[DD-RSH-CAM with spin-orbit coupling] rhombohedral CdGaPS in R3m: theoretical electronic band gap = 2.34 eV
[HSE06] rhombohedral Sb2TeCl in R-3m (remark: without spin-orbit coupling): theoretical electronic band gap = 0.15 eV
[r²SCANh] malayaite (CaSnSiO5): theoretical electronic band gap = 5.24 eV
[HSE06] Cs2SbBr5 in I4mm: theoretical electronic band gap = 3.31 eV
[r²SCAN] rhombohedral MgCN2 in R-3m: theoretical electronic band gap = 4.34 eV
[HSE06+D3] orthorhombic CeSCl in Pbca: theoretical electronic band gap = 3.00 eV
[r²SCAN] tetragonal Hf4PdAg in P4/mmm: theoretical electronic band gap = 0.00 eV
[HSE06] monoclinic CsCuHfTe3 in P21/m: theoretical electronic band gap = 0.69 eV
[HSE06] wurtzite ZnTe in P63mc: theoretical electronic band gap = 2.26 eV [lab value: ZnTe (P63mc): band gap = 2.3 eV (nanostructure, micro-photoluminescence of single nanowires at room temperature)]
[DD-RSH-CAM with spin-orbit coupling] ZnAlON in Pmc21: theoretical electronic band gap = 4.48 eV
[r²SCAN] CaLaMgTaO6 in Pc: theoretical electronic band gap = 4.72 eV
[r²SCAN] η-AuSn4 in Ccce: theoretical electronic band gap = 0.00 eV